Simulation summary

Co2Ni2PtBe in P4/mmm, #123 was studied in r2SCAN, where its ΔE_f equals -0.15 eV per atom.
Within r2SCAN, Li3PS4 in I4_1, #80 is found to have a ΔE_f of -0.96 eV per atom.
Within PBE, Mn5Pt4Sb4 in P-43m, #215 is found to have a ΔE_f of -0.24 eV per atom.
Within r2SCAN, LiV5O8 in R-3m, #166 is found to have a ΔE_f of -2.57 eV per atom.
ErRhTe in F-43m, #216 was studied in PBE, where its ΔE_f equals -1.10 eV per atom.
Within PBE, KLi2BSe3 in P21/m is found to have a ΔE_f of -0.86 eV per atom.
Within r²SCAN+rVV10, Mn2PN3 in P3_1, #144 is found to have a ΔE_f of -0.71 eV per atom.
elpasolite K2NaScF6 was studied in r²SCAN+rVV10, where its ΔE_f equals -3.61 eV per atom.
Within r²SCAN+rVV10, Tl2HgO2 in R-3m, #166 is found to have a ΔE_f of -0.59 eV per atom.
VCoGa8 in P4/mmm, #123 was studied in r2SCAN, where its ΔE_f equals 0.05 eV per atom.
Within r²SCAN+U, Sr4Mn3O9 in Imm2, #44 is found to have a ΔE_f of -2.63 eV per atom.
Within r²SCAN+rVV10, CaGa2O4 in P2_1/m, #11 is found to have a ΔE_f of -2.50 eV per atom.
TiNbSe2 in P-3m1, #164 was studied in r2SCAN, where its ΔE_f equals -0.95 eV per atom.
SiAs2S5 in C2, #5 was studied in r²SCAN+rVV10, where its ΔE_f equals -0.34 eV per atom.
Pb2HgCl6 in Pmc21 was studied in r²SCAN+rVV10, where its ΔE_f equals -1.19 eV per atom.
Fe3ZnB2 in C2/m was studied in r2SCAN, where its ΔE_f equals -0.17 eV per atom.
tetragonal LiMn2O4 was studied in r2SCAN, where its ΔE_f equals -2.11 eV per atom. When LiMn2O4 (Fd-3m) is measured, the formation enthalpy is -1381 kJ/mol (298 K).
Within r2SCAN, Cs2SmSc2SbO8 in P-1, #2 is found to have a ΔE_f of -2.78 eV per atom.
ZnFe2F8 in C2/m was studied in r²SCAN+U, where its ΔE_f equals -2.55 eV per atom.
Within r²SCAN+rVV10, Rb2ThBr6 in P21/c is found to have a ΔE_f of -2.02 eV per atom.
BaCaPt in Pnma, #62 was studied in r2SCAN, where its ΔE_f equals -0.73 eV per atom.
Within r²SCAN+U, Li8Mn2Pt3RuO16 in P1, #1 is found to have a ΔE_f of -1.65 eV per atom.
Within r2SCAN, CrWMoO6 in P312, #149 is found to have a ΔE_f of -2.19 eV per atom.
Within r²SCAN+rVV10, Pb3Te2Se in P-3m1, #164 is found to have a ΔE_f of -0.54 eV per atom.
Within r²SCAN+U+rVV10, Rb2CrVCl6 in I4/m, #87 is found to have a ΔE_f of -1.81 eV per atom.
Cs2FeO(AsO4) in Ama2 was studied in r²SCAN+U, where its ΔE_f equals -1.83 eV per atom.
Within r²SCAN+U, Mn3VO6 in Ia-3 is found to have a ΔE_f of -2.17 eV per atom.
NaMg2MnO4 in P4/mbm was studied in PBE, where its ΔE_f equals -1.99 eV per atom.
LaSeCl in Pnma, #62 was studied in PBE, where its ΔE_f equals -2.21 eV per atom.
Within r²SCAN+rVV10, Zr2Br5Cl in Amm2, #38 is found to have a ΔE_f of -1.67 eV per atom.
Sr2PaN2 in P-3m1, #164 was studied in vdW-DF-cx, where its ΔE_f equals -1.14 eV per atom.
Ti3Cr3SbAs2 in P-62m, #189 was studied in r2SCAN, where its ΔE_f equals -0.46 eV per atom.